- calcium iridate (CaIrO3) in R-3, No. 148, (0001) facet, 9.7 Å thick layer: optB88-vdW calculated VBM–CBM gap 0.00 eV [lab value: bulk CaIrO3 (post-perovskite, Cmcm): band gap = 0.34 eV (resistivity)]
- HfIrRh2 in P4/mmm, No. 123, Co_Rh defect, 1-in-16 replacement: r²SCAN+rVV10 (remark: doubtful) cell spin magnetic moment 1.424 μB, maximum atom-resolved spin moment 1.738 μB
- Ca4NiO6 in R-3c, No. 167: PBEsol+DMFT largest paramagnetic-state d-shell local moment at long times 0.000 μB, largest instantaneous d-electron local moment 1.185 μB
- V2GaC in P63/mmc, Mn substituting for V, 1 in 16: PBEsol electronic DOS in a window of about ±0.4 eV centered on the Fermi energy 0.594 states/eV per atom, spin polarization ratio near the Fermi energy 1.88 %, cell spin magnetic moment 1.011 μB, maximum atom-resolved spin moment 0.798 μB
- ordered Na0.5Li0.5AuBr2 in P2/m, No. 10: r2SCAN average volume per atom 29.1 A^3/atom
- ordered CdS0.6Se0.4 in Immm, No. 71, Bi_S defect (site 1 of 2), 1-in-9 replacement: r2SCAN substitutional energy 3.10 eV
- V2CS in R-3m, No. 166, P_S defect, 1-in-7 replacement: r2SCAN unit-cell edge length a 3.096 Å, lattice parameter c 16.48 Å, average of the 6 shortest interatomic distances from the doping site 2.478 Å, change in cell volume per atom -0.251 %
- 2H-copper(I) gallium oxide in P63/mmc, No. 194, neutral V_Cu defect, 32-site supercell: r2SCAN average outward movement of the atoms coordinating the defect site 0.047 Å, max. displacement of host atoms 0.047 Å
- Hf3Zr3MnSn2 in P31m, No. 157, neutral Sn_i defect, 27-site supercell: r2SCAN max. displacement of host atoms 0.806 Å
- Hf2MoPt in Fm-3m, No. 225, Zr_Hf defect, 12.5% Zr-doped: r2SCAN electronic DOS in a window of about ±0.4 eV centered on the Fermi energy 0.394 states/eV per atom
- Pt3TeSe5, Bi_Te defect in a sheet, 1-in-4 replacement: PBEsol calculated largest gap near EF 1.026 eV, calculated energy of the lowest unoccupied state relative to the highest occupied state 0.000 eV
- CrIr5 in P-62m, No. 189, (10-10) facet, 8.1 Å thick layer: r2SCAN electronic DOS in a window of about ±0.2 eV centered on the Fermi energy 1.050 states/eV per atom, spin polarization ratio near the Fermi energy 18.49 %, maximum atom-resolved spin moment 2.469 μB